Simulation summary

crystal, symmetry, system, functional, remark, result, observed
AgGe2SbTe4, R3m, -, r2SCAN+rVV10, -, formation energy from the elements -0.06 eV/atom, -
Na2InAlSn4, Cc, (11-1) surface, r2SCAN+rVV10, may be polar, surface energy per unit area 0.69 J/m^2, -
Hf2TiO6, Pbcn, -, r2SCAN, without LO-TO splitting, highest optical phonon frequency at Γ 820 cm⁻¹, -
NiPtRhIrO6, R3, -, r2SCAN+U, the magnetic order is undecided, net magnetization 0.20 μ_B/atom, -
FeF2, Pa-3, -, r2SCAN, -, cell volume per atom 11.1 Å³ per atom, FeF2 (P42/mnm): volume 12.17 Å³/atom (diffraction)
YThO2N, Ibca, -, r2SCAN, -, density 7.35 g/cc; cohesive energy (E_coh) 7.26 eV/atom, -
CuHg2InS4, I-42m, -, HSE06, -, net magnetization 0.00 μ_B/atom, -
TaW3, Immm, -, r2SCAN, -, net magnetization 0.00 μ_B/atom, -